{"compound": "B₅FeTi₃", "space_group": "P3̄m1", "method": "DFT-r2SCAN", "volume [Å^3/atom]": 9.6}
{"compound": "Sc3Ta5V16", "space_group": "P-43m", "method": "DFT-r2SCAN", "shear modulus μ [GPa]": 21, "E-modulus [GPa]": 59}
{"compound": "AsCs₂K₄P", "space_group": "P4/mmm", "method": "r2SCAN+rVV10", "ΔHf [eV per atom]": -0.42}
{"compound": "Bi₂O₂S (bismuth oxysulphide)", "space_group": "Pnma", "method": "r2SCAN with spin-orbit coupling", "valence-band-edge spin splitting calculated with r²SCAN [meV]": 0.000, "valence-band-edge Rashba constant calculated with r²SCAN [eV Å]": 0.00, "r2SCAN spin splitting at the conduction band minimum [meV]": 0.000, "Rashba coupling strength αR at the bottom of the conduction band in r2SCAN [eV Å]": 0.00, "valley splitting Δv of the valence band edge at the r²SCAN level [meV]": 0.000}
{"compound": "B₂CoF₂O₃", "space_group": "Cm", "method": "r2SCAN+rVV10", "ΔHf [eV per atom]": -2.46}
{"compound": "CsMnTcF6", "space_group": "Imma", "method": "DFT-r2SCAN", "largest atomic magnetic moment [μ_B]": 4.15, "spontaneous magnetization [T]": 0.00, "energy of the lowest non-ferromagnetic order relative to the ferromagnetic state [meV per magnetic atom]": -25}
{"compound": "F₁₂Ni₅", "space_group": "Cmmm", "method": "r2SCAN+U", "volume [Å^3/atom]": 11.1}
{"compound": "Ca₄MnO₅", "space_group": "Cm", "method": "r2SCAN+U", "largest atomic magnetic moment [μ_B]": 3.80, "spontaneous magnetization [T]": 0.00, "energy of the lowest non-ferromagnetic order relative to the ferromagnetic state [meV per magnetic atom]": -93}
{"compound": "Al₆Sc₃Si₂", "space_group": "C2/m", "method": "DFT-PBE", "total magnetic moment per atom [μB per atom]": 0.00}
{"compound": "SiH₃F (monofluorosilane)", "space_group": "Cmc2₁", "method": "r2SCAN+D4", "ΔHf [eV per atom]": -0.81}
{"compound": "monoclinic sodium metathioantimonite", "method": "r2SCAN+rVV10", "volume [Å^3/atom]": 23.6, "experimental value": "NaSbS2 (P-1): volume = 23.95 Å³/atom (diffraction)"}
{"compound": "KPO₂F₂ (potassium difluorophosphate)", "space_group": "Pnma", "method": "an optimally tuned hybrid (PBE-based)", "calculated energy difference ΔEg between the smallest direct and fundamental band gaps using the optimally tuned (OT) hybrid [eV]": 0.05, "optimally tuned short-range exact-exchange fraction [%]": 45.1, "⟨r²⟩ − ⟨r⟩² of the Wannier function used for tuning [Å²]": 2.59}